Simulation summary

| formula | symmetry | theory | bulk modulus [GPa] | experimental value |
|---|---|---|---|---|
| indium monoselenide (InSe) | C2/m | r2SCAN+rVV10 | 26 | bulk modulus 44 GPa (equation-of-state fit) |
| LiPt3B | P-62m | DFT (r2SCAN) | 195 | - |
| MoRh6Sn | P4/mmm | DFT (r2SCAN) | 251 | - |
| YNiCu4 | P-6m2 | DFT (r2SCAN) | 133 | - |
| type-IV clathrate silicon | P6/mmm | DFT (r2SCAN) | 79 | Si (diamond, Fd-3m): bulk modulus 98 GPa |
| Mg2MnIn3S8 | C2/m | DFT (r2SCAN) | 71 | - |
| CaFe6As4 | P-6m2 | DFT (r2SCAN) | 82 | - |
| Ag2AsS3 | Imm2 | DFT (r2SCAN) | 51 | - |
| V5SiC2 | I4/mcm | DFT (r2SCAN) | 255 | - |
| VMnCoSi | F-43m | DFT (r2SCAN) | 227 | - |
| alpha-potassium erbium tungstate | - | DFT (r2SCAN) | 107 | - |
| AuAl5Te8 | P-42m | r2SCAN+rVV10 | 37 | - |
| YAM (YAM) | - | DFT (r2SCAN) | 143 | - |
| FeCo6Si3 | P21/m | DFT (r2SCAN) | 235 | - |
| CoPt3 | Pm-3m | DFT (r2SCAN) | 244 | - |
| BTe | R-3m | r2SCAN+rVV10 | 41 | - |